Computed values

We ran LAK on tetragonal lanthanum zirconium silicide LaZrSi [P4/nmm] and found that its volume is 26.2 Å³/atom.

We ran DFT-r2SCAN on MgZnSn2As4 [I-4] and found that its volume is 26.5 Å³/atom.

When PdIn [Pm-3m] is calculated with DFT-PBEsol, the volume is 17.1 Å³/atom.

When tetragonal potassium aluminum thallium telluride K₂AlTlTe₄ [I-42m] is calculated with DFT-HSE06, the volume is 34.6 Å³/atom.

We ran DFT-PBEsol on trigonal Al₃PSb₂ [P3m1] (-1.6% strain applied along the [0001] axis) and found that its volume is 26.0 Å³/atom.

We ran PET-MAD-S 1.6 (machine-learned potential) on MgCd2HgSe4 [I-42m] (+2.4% biaxial strain in the (001) plane) and found that its volume is 28.8 Å³/atom.

When trigonal cesium rubidium sodium phosphide CsRb₃Na₂P₂ [P3m1] is calculated with SevenNet-l3i5 (machine-learned potential), the volume is 35.9 Å³/atom.

When Ta2NbOs3Rh6 [C2/m] is calculated with PET-OMAD-S (machine-learned potential), the volume is 14.3 Å³/atom.

When cassiterite (SnO₂) (at p = 5 GPa) is calculated with DFT-PBEsol, the volume is 11.9 Å³/atom. As measured, SnO2 (P42/mnm) at ambient pressure has a volume of 11.92 Å³/atom (diffraction).

We ran PET-MAD-S 1.6 (machine-learned potential) on SrGeF6 [Fm-3m] and found that its volume is 18.7 Å³/atom.

When rhombohedral Hf-Ti-Ir compound Hf₂Ti₃Ir [R-3m] is calculated with vdW-DF3-opt2, the volume is 17.6 Å³/atom.

We ran rVV10 on beta-GaSe [P63/mmc] (+0.75% uniaxial strain along [1-100]) and found that its volume is 25.9 Å³/atom. When unstrained GaSe (P63/mmc) is measured, the volume is 24.13 Å³/atom (diffraction).

We ran SOGGA on monoclinic Pt-Ag-Au compound Pt₂AgAu [P2/m] ((001) biaxial strain, ε = +1%) and found that its volume is 15.7 Å³/atom.

We ran DFT-PBEsol on rhombohedral InAl₂BP₄ [R3m] (at p = 16 GPa) and found that its volume is 16.7 Å³/atom.

We ran PET-MAD-S 1.6 (machine-learned potential) on orthorhombic AgAuCuSbTe₄ [P222] and found that its volume is 27.5 Å³/atom.

When monoclinic hafnium molybdenum titanium silicide HfMoTi₂Si₄ [Pm] is calculated with DFT-r2SCAN, the volume is 15.1 Å³/atom.